Simulation summary

With HSE06, we obtain for trigonal CaInSnH in P3m1 (remark: doubtful; without LO-TO splitting) a maximum zone-center phonon frequency (no LO-TO splitting) of 1207 cm-1.
With r2SCAN-L, we obtain for rock-salt VC in Fm-3m an average volume per atom of 9.0 Å³/atom. Experimentally, it has a volume of 9.14 Å³/atom (diffraction).